Computed values

* CaTlSbBr₂Cl₄ (space group C2, no. 5): PBEsol cell volume per atom 33.0 Å³/atom
* MgZnP (space group C2/m, no. 12): mBEEF cell volume per atom 18.4 Å³/atom
* NiP2 (space group Pnnm): PBEsol polycrystalline shear wave velocity 4.170 km s⁻¹, elastic Debye temperature θ_D 581.2 K
* CaCuSiGe₂ (space group I4mm, no. 107): PBEsol (remark: without LO-TO splitting) highest Γ-point phonon frequency 360 cm⁻¹
* Rb₂KTcO₄ (space group I4̄, no. 82): r2SCAN+D3(BJ) theoretical VBM–CBM gap 1.09 eV
* Sr₆SeTe₅ (space group C2/m, no. 12): AM05 (remark: doubtful: it includes the strain energy of another functional's geometry) enthalpy of formation -1.75 eV per atom
* ordered Ga₀.₂₅Al₀.₇₅N (space group C2/m, no. 12), under 4 GPa: HSE06 theoretical direct band gap 5.047 eV; vs expt.: Ga0.25Al0.75N (alloy, wurtzite, P63mc): band gap = 5.25 eV (film, 300 K, deep-UV photoluminescence)
* SrCaZrPbO₆ (space group R3, no. 146), under uniaxial strain of -1.6% in the [11̄00] direction: PBEsol softest optical mode frequency at q = 0 (negative if unstable) 108.8 cm⁻¹, ε_∞ (isotropic average) 5.038, n_∞ (orientational average) 2.244
* HfPt7 (space group Fm-3m): GFN1-xTB (tight binding) cell volume per atom 18.3 Å³/atom
* BaSe₂S (space group P4̄2₁m, no. 113), under uniaxial strain of -2% in the [100] direction: PBEsol cell volume per atom 26.2 Å³/atom
* Mg5S4Te (space group R3m): MACE-MPA-0+D3(BJ) (machine-learned potential) softest optical mode frequency at q = 0 (negative if unstable) 19.46 cm⁻¹
* B2 MnPd (space group Pm-3m), +1% biaxial strain in the (110) plane: r²SCAN (remark: not the ground state; doubtful) avg. Fermi velocity v_F 5.514 10⁵ m/s